Calculated properties

crystal  symmetry  case  theory  remark  result  experimental value
CaEuAl8  Cmmm  -  DFT-PBE  -  volume 21.2 Å³/atom  -
Sr2HfTiO6  Pmm2  -  mBJ  doubtful  hole mass (harmonic mean over directions) 1.596 m_e  -
Sn7ZnO8  Pmm2  -1% biaxial strain in the (001) plane  r2SCAN+D3(BJ)  -  hole mass (harmonic mean over directions) 2.002 m_e; energy relative to the unstrained cell 2.305 meV/atom; mean in-plane stress, positive in tension -1.931 GPa  -
TiMo2Si2C5  R3m  +1.5% uniaxial strain along [1-100]  SevenNet-0 (machine-learned potential)  -  volume 11.9 Å³/atom  -
TbReMnGe2  Imma  -  DFT-PBE  -  formation energy -0.39 eV/atom  -
ZrPtGe  F-43m  at 4 GPa  SCAN  -  volume 18.7 Å³/atom  ZrPtGe (Pnma) at ambient pressure: volume = 16.91 Å³/atom (295 K, diffraction)
LiNbO3  C2/m  -0.8% uniaxial strain along [100]  DFT-PBEsol  -  lattice constant a 4.979 Å; lattice constant b 9.649 Å; lattice constant c 5.034 Å; density 4.149 g/cm³; mean distance to the nearest neighbour 1.968 Å; shortest distance from Li to its first shell of neighbours 2.048 Å  unstrained LiNbO3 (trigonal 3m, R3c): density = 4.64 g/cm³ (single crystal)
Hg6S5Se  P3m1  -  DFT-PBEsol  doubtful  elastic constant C44 13.11 GPa; Poisson's ratio (Hill average) 0.385; longitudinal speed of sound in a polycrystal 3.184 km/s; transverse speed of sound in a polycrystal 1.378 km/s; elastic Debye temperature 156.2 K  -
TiSiO4  Cmmm  -  DFT-PBEsol  -  electron effective mass 0.82 m_e  -
half-Heusler TiPtGe  F-43m  -0.5% biaxial strain in the (111) plane  DFT-HSE06  -  theoretical band gap 1.64 eV  -
Na2SO  P31m  -1% biaxial strain in the (0001) plane  PBE0@PBE  -  theoretical smallest direct gap 3.592 eV  -
Mg3ZnO4  C2/m  -  DFT-PBE  -  shortest distance from Mg to its first shell of neighbours 2.117 Å; longest distance from Mg to its first shell of neighbours 2.134 Å  -
ZrSn3C4  P-43m  +1% uniaxial strain along [001]  DFT-PBEsol  -  theoretical band gap 1.60 eV  -
AlN  P63/mmc  -  GW (G0W0 from PBE)  -  theoretical smallest direct gap 6.729 eV  AlN (F-43m): smallest direct gap = 5.93 eV (film, spectroscopic ellipsometry)
Ca2MgPbGe2  P-4m2  +1.2% biaxial strain in the (110) plane  DFT-PBE  -  energy relative to the unstrained cell 2.015 meV/atom; mean in-plane stress, positive in tension 0.914 GPa  -
2H-CuInO2  -  -  DFT-PBE  -  theoretical band gap 0.00 eV  -
CdGeCl6  -  2D sheet  WC  -  ionization potential 7.66 eV  -
SnSiO4  Cmmm  +1.5% shear strain between [010] and [100]  DFT-PBEsol  -  mean distance to the nearest neighbour 1.839 Å; shortest distance from Sn to its first shell of neighbours 2.020 Å; longest distance from Sn to its first shell of neighbours 2.079 Å  -
AgCo2  P-3m1  on the lattice of RhCo2  PW91  -  magnetic moment 1.09 μB/atom  -
NbMoCN  P3m1  +1% uniaxial strain along [0001]  DFT-r2SCAN  -  lattice constant a 2.949 Å; lattice constant c 5.593 Å; density 8.470 g/cm³; mean distance to the nearest neighbour 2.178 Å; shortest distance from C to its first shell of neighbours 2.153 Å; longest distance from C to its first shell of neighbours 2.228 Å  -
Pb2Hg2SSe3  Pm  -  DFT-PBE  -  theoretical band gap 0.43 eV  -
SrPb3  Pm-3m  -  DFT-PBEsol  -  lowest optical phonon at the zone centre (negative if imaginary) 15.32 cm⁻¹  -
MgZnO2  P3m1  -1.5% uniaxial strain along [1-100]  rigid-ion Morse (force field)  -  energy relative to the unstrained cell 0.749 meV/atom; uniaxial stress, positive in tension -1.329 GPa  -
LuFe2B2  I4/mmm  -  PET-OMat-S (machine-learned potential)  -  formation energy -0.47 eV/atom  -